First-principles data

Ba2NiWO6 [Fm-3m] was studied in HSE06, on the structure from r2SCAN+U, of the electrons alone, at long wavelengths, where its Δn equals 0.000 and its refractive index equals 2.127.
Al$_{4}$B$_{2}$Mo$_{2}$Ru [Pmmn] was studied in DFT-r2SCAN, where its density equals 6.34 g cm⁻³, its energy relative to the most stable decomposition products equals 8 meV per atom, its cohesive energy per atom equals 5.49 eV atom⁻¹ and its N(E$_{F}$) equals 0.19 per eV per atom.
Be$_{4}$GeSe$_{4}$Si [R3m] was studied in DFT-HSE06, where its calculated smallest direct band-gap energy E$_{g}$,dir equals 2.63 eV.
AgNbO$_{3}$ (silver niobate) [R3c] was studied in DFT-HSE06, where its calculated smallest direct band-gap energy E$_{g}$,dir equals 3.48 eV. Experimentally, AgNbO3 (Pbcm) has a band gap of 2.8 eV (polycrystal, UV-vis absorption).
Ruddlesden-Popper Al$_{2}$La$_{2}$O$_{7}$Sr [I4/mmm] (temperature: 300) was studied in Boltzmann equation in r2SCAN, where its average κ$_{L}$ at 300 K (BTE, r2SCAN) equals 8.42 W m⁻¹ K⁻¹, its lattice thermal conductivity along the least conductive direction at 300 K (r2SCAN) equals 6.70 W m⁻¹ K⁻¹, its ratio of maximum to minimum directional lattice thermal conductivity at 300 K from the Boltzmann transport equation with the r2SCAN functional equals 1.38, its average frequency-normalised phonon linewidth at 300 K (Boltzmann transport, r2SCAN) equals 2.11 % and its wave-like tunneling fraction of the lattice thermal conductivity at 300 K from the Boltzmann transport equation with r2SCAN equals 8.18 %.
Within r2SCAN+U, Cu4ZnV2O8 [P-4] is found to have a formation energy from the elements of -1.50 eV atom⁻¹.
Se$_{4}$Ti$_{3}$ [P6$_{3}$/m] was studied in r2SCAN+D4, where its volume per atom equals 21.4 Å3/atom.
Within anisotropic Eliashberg theory in r2SCAN, C$_{3}$N$_{2}$NbTi$_{4}$ [C2/m] is found to have a r2SCAN superconducting critical temperature from the anisotropic Eliashberg equations with any spin–orbit coupling (SOC) correction applied of 4.2 K.
Within the Bethe-Salpeter equation (on r2SCAN's bands, from G0W0's gap), Rb7Na3Er4(IO3)F21 [R3m] (gap: G0W0) (remark: 4f levels left out) is found to have a calculated optical gap (first bright exciton, based on the G₀W₀ band gap) of 6.07 eV.
Cs$_{2}$HfN$_{3}$OTa [Pbca] was studied in DFT-r2SCAN, where its volume per atom equals 21.6 Å3/atom.
B$_{3}$BeTh [P4/mbm] was studied in DFT-r2SCAN, where its resistivity ρ at 300 K equals 19.3 uOhm cm.
a (0 0 1)-oriented Ge$_{2}$Si$_{8}$Ta$_{2}$W$_{3}$ surface [I4/mmm] was studied in r2SCAN+rVV10, where its workfunction equals 4.53 eV.
The (131) surface of LiZr3TaN6 [C2] was studied in DFT-r2SCAN, where its E$_{surf}$ equals 1.27 J/m2.
Within r2SCAN+rVV10, TiWO4 [Cmcm] is found to have a net spin moment of 0.00 Bohr magnetons per atom.
MgN$_{3}$TaTi [P$\bar{6}$m2] was studied in DFT-r2SCAN, where its bulk modulus B equals 255 GPa.
Within DFT-HSE06, ullmannite-type BiIrS is found to have a calculated smallest direct band-gap energy E$_{g}$,dir of 1.77 eV and a calculated band gap in the presence of spin-orbit coupling of 1.23 eV.
GaIn$_{2}$Mg$_{5}$ [I4/mcm] was studied in DFT-r2SCAN, where its formation energy from the elements equals -0.11 eV atom⁻¹.
MgZr2B4C [R-3m] was studied in DFT-r2SCAN, where its volume per atom equals 10.9 Å3/atom.
C$_{8}$H$_{8}$BNF$_{2}$ [P2$_{1}$] was studied in DFT-HSE06, where its calculated smallest direct band-gap energy E$_{g}$,dir equals 2.20 eV.
Within DFT-r2SCAN, Ga2AlP3 [P3m1] is found to have a G-modulus of 56 GPa and a Young's modulus of 138 GPa.
Lu5Zr3Co16 [P-43m] was studied in DFT-r2SCAN, where its largest atomic magnetic moment equals 1.38 Bohr magnetons, its saturation magnetization equals 0.52 T, its magnitude of the spin polarisation P at the Fermi energy equals 42 % and its energy change from FM to the most stable non-FM ordering equals 44 meV per magnetic atom.
Within DFT-r2SCAN, O$_{8}$Pd$_{3}$Sn [P2/m] is found to have a volume per atom of 12.3 Å3/atom.
Within phonons alone in r2SCAN, at 300 K, Ga$_{2}$GeNi$_{3}$ [P6/mmm] (spin-orbit: if heavy) is found to have a ρ$_{ph}$(300 K) from r2SCAN with any SOC correction of 10.13 uOhm cm and an electronic mean free path ℓ at T = 300 K from r²SCAN, with any spin–orbit coupling correction included of 11.4 nm.
CrF$_{6}$MgV [Pmn2$_{1}$] was studied in DFT-r2SCAN, where its formation energy from the elements equals -3.17 eV atom⁻¹.
CoIr$_{4}$ [I4/m] was studied in DFT-r2SCAN, where its formation energy from the elements equals 0.01 eV atom⁻¹.
a (3$\bar{1}$$\bar{2}$4)-oriented Ge$_{3}$Ir$_{4}$Sb$_{6}$Te$_{3}$ surface [R$\bar{3}$] was studied in DFT-r2SCAN, where its E$_{surf}$ equals 1.00 J/m2.
SiC (silicon carbide) [Pnnm] (start: r²SCAN, carriers: holes) was studied in G₀W₀@r2SCAN, with spin-orbit coupling where it matters, at 300 K, where its G0W0 hole density-of-states effective mass equals 1.61 m_0.
Within Boltzmann equation in r2SCAN, with As's mass set to 12, Th3As4 [I-43d] (temperature: 300, mass of: As, mass: 12.0) is found to have a directionally averaged κ$_{L}$ at 300 K from the r2SCAN phonon BTE with one element's mass altered of 4.27 W m⁻¹ K⁻¹, a phonon thermal conductivity κ$_{ph}$ in the highest-κ direction at 300 K, from the Boltzmann equation with r2SCAN and a modified mass for one element of 4.27 W m⁻¹ K⁻¹, a lowest directional κ$_{L}$ at 300 K (r2SCAN, phonon BTE, mass of one element altered) of 4.27 W m⁻¹ K⁻¹, a ratio of maximum to minimum directional lattice thermal conductivity at 300 K from the Boltzmann transport equation with r2SCAN and an altered atomic mass for one element of 1.00, a κ$_{lat}$ (avg., isotopically pure, 300 K, r2SCAN-BTE, mass of one element modified) of 4.27 W m⁻¹ K⁻¹ and a r²SCAN BTE mode-averaged phonon linewidth normalized by frequency at 300 K with mass substitution on one element of 2.11 %.
Within Boltzmann equation in the hybrid HSE06, Al$_{2}$N$_{4}$SnZn [Pc] is found to have a relative coherence contribution to the lattice thermal conductivity at 300 K (BTE, HSE06) of 0.23 %, a HSE06 Boltzmann-transport lattice thermal conductivity anisotropy (highest/lowest direction) at 300 K of 1.07, a lattice thermal conductivity along the least conductive direction at 300 K (BTE, HSE06) of 54.53 W m⁻¹ K⁻¹, a HSE06-BTE average phonon linewidth normalized by frequency at 300 K of 0.49 %, an average lattice thermal conductivity at 300 K from the Boltzmann transport equation (HSE06) of 56.34 W m⁻¹ K⁻¹ and a HSE06 mean lattice thermal conductivity κ$_{lat}$ at 300 K including boundary scattering in 20 nm grains of 4.5 W m⁻¹ K⁻¹.
AlBP$_{2}$ [I$\bar{4}$2d] (carriers: electrons) was studied in a model fitted to full electron-phonon transport (PBEsol, on bands fitted to HSE06's), where its n-type PF_max (averaged over directions, model fitted to full electron-phonon matrix elements) equals 22 μW/(cm K²).
Ge$_{2}$Mo$_{2}$N$_{5}$ [P6$_{3}$/mmc] was studied in isotropic Eliashberg theory in r2SCAN, where its superconducting critical temperature T$_{c}$ from the isotropic Eliashberg equations equals 0.4 K.
CrF$_{10}$Kr$_{2}$ [R$\bar{3}$m] was studied in r2SCANh, where its net spin moment equals 0.00 Bohr magnetons per atom.